Computed values

We ran r2SCAN+D3(BJ) on ZrTiTe4 (space group P2/m, #10) and found that its unit-cell edge length a is 6.606 Å, its b is 3.882 Å, its c-axis lattice parameter is 6.747 Å, its mass per unit volume is 6.233 g/cm3, its avg. NN distance r_NN is 2.806 Å and its β (conventional cell) is 90.06 deg. As measured, it has c = 6.55 Å (X-ray diffraction, on the paper's own axes).
When Sc3TiNi2 (space group P4/mmm) is calculated with GGA-PBEsol, the unit-cell edge length a is 3.137 Å, the c-axis lattice parameter is 10.19 Å, the mass per unit volume is 4.969 g/cm3, the avg. NN distance r_NN is 2.746 Å and the mean nearest-neighbour (NN) distance of nickel for a coordination number of 13 is 2.857 Å.